Calculated properties

MACE-MPA-0 (machine-learned potential) predicts that orthorhombic BiY2O2 [Fmmm] has a volume of 20.5 Å³ per atom.

GGA-PBEsol gives orthorhombic Mo5W6Nb [Immm] a volume of 15.7 Å³ per atom.

GGA-PBEsol predicts that LaInZnTe2Se [Pm] has a volume of 32.1 Å³ per atom.

r²SCAN predicts that hexagonal GaAlFe6Si4 [P6/mmm] has a volume of 13.4 Å³ per atom.

WC predicts that cubic BAs [F-43m] has a volume of 13.6 Å³ per atom. Experimentally, it has a volume of 13.63 Å³/atom (diffraction).

MACE-MPA-0 (machine-learned potential) predicts that cubic CoNbSi [F-43m] has a volume of 15.3 Å³ per atom.

r²SCAN gives Sc3RuGa2Zn3 [P-62m] a volume of 17.3 Å³ per atom.

HSE gives orthorhombic ZnCa2O3 [Immm] a volume of 12.4 Å³ per atom.